Simulation summary

[PBEsol] tetragonal Ag4TeS5 in I4/m, at 7.5 GPa: mean atomic volume = 17.2 A^3/atom
[PBEsol] monoclinic InSn4AuSb4 in P2, at 6 GPa: mean atomic volume = 24.3 A^3/atom
[r2SCAN+rVV10] CaNi2Sb2O4Se2 in I4/mmm, -2.4% uniaxial strain along [110]: mean density of states in a window of roughly ±0.4 eV centred on E_F = 0.476 states/eV per atom, strain energy per atom = 5.563 meV per atom, uniaxial tensile stress (negative in compression) = -4.301 GPa
[r2SCAN] tetragonal SnCd4Se5 in I-4: electron effective mass = 1.93 m0
[HSE06+D3] monoclinic Si2H4O2SSe in Pc, at 3 GPa (remark: doubtful: the k-points may have missed a band edge, or a crossing of bands): electron effective mass = 1.00 m0
[revPBE0] ZnMn2TiO6 in R3, -1.5% biaxial strain in the (0001) plane: largest local spin magnetic moment μ_spin = 4.307 μ_B
[rigid-ion Morse (force field)] rhombohedral AlCr2ScO6 in R3 (remark: without LO-TO splitting): top zone-centre optical mode = 852 cm^-1
[PBEsol] In4GaAlN6 in P3: directional harmonic mean hole mass ⟨1/m_h*⟩⁻¹ = 0.196 m0
[PET-MAD-S 1.6 (machine-learned potential)] orthorhombic In4NP2As in Pmm2: mean atomic volume = 23.3 A^3/atom
[HSE06] trigonal silicon carbide (SiC) in P3m1: theoretical bandgap energy = 2.67 eV [observed: SiC (4H, P63mc): band gap 3.25 eV (298 K)]
[r2SCAN] Pt2Si in I4/mmm, +1% uniaxial strain along [110]: mean density of states in a window of roughly ±0.2 eV centred on E_F = 0.249 states/eV per atom, average Fermi velocity = 10.57 10⁵ m/s, strain energy per atom = 1.707 meV per atom, uniaxial tensile stress (negative in compression) = 3.407 GPa
[r2SCAN] Zr2CoNiSi2 in C2/m: mean atomic volume = 14.7 A^3/atom
[MACE-MPA-0 (machine-learned potential)] Mg4Zn4TeSSe6 in Cm: mean atomic volume = 25.7 A^3/atom
[PBEsol] tetragonal GaCd2CuS4 in I-42m, -1.5% uniaxial strain along [001], other dimensions held: theoretical lowest direct bandgap = 0.638 eV
[PET-OMat-S (machine-learned potential)] Zr2Ir3CuSi4 in P-4m2: formation energy = -0.78 eV per atom
[r2SCAN+D3(BJ)] hydrogen bromide phase III (remark: doubtful): lattice parameter a = 6.199 angstrom, unit-cell parameter c = 5.404 angstrom [observed: a = 6.12, b = 5.44, c = 5.614 Å (diffraction, on the paper's own axes)]
[PBEsol] Sc2MnCuGe4 in Amm2: mean density of states in a window of roughly ±0.2 eV centred on E_F = 0.542 states/eV per atom, electron spin polarization in an energy window around E_F = -38.08 %, largest local spin magnetic moment μ_spin = 1.188 μ_B
[r2SCAN] tetragonal Ag2RhSrF8 in I-4m2, at 8 GPa (remark: doubtful): mean density of states in a window of roughly ±0.4 eV centred on E_F = 0.380 states/eV per atom
[LDA] triclinic C10H10CuN2S8 in P-1: mean density of states in a window of roughly ±0.4 eV centred on E_F = 0.157 states/eV per atom
[HSE06] monoclinic Cd2Cu2Cs2Se3S in Cm, +2.25% uniaxial strain along [100] (remark: doubtful): directional harmonic mean hole mass ⟨1/m_h*⟩⁻¹ = 1.128 m0
[r2SCAN+rVV10] tetragonal Pd9MnV2 in P4/mmm: mean atomic volume = 14.4 A^3/atom
[r2SCAN] monoclinic Pb5SrTe6 in C2/m: formation energy = -0.76 eV per atom
[r2SCAN] tetragonal CoAg2SiTe4 in I-4 (remark: not the ground state): mean atomic volume = 29.2 A^3/atom
[PET-OMAD-S (machine-learned potential)] cubic CaNa2Ge in Fm-3m: softest optical mode frequency at q = 0 (negative if unstable) = 82.10 cm^-1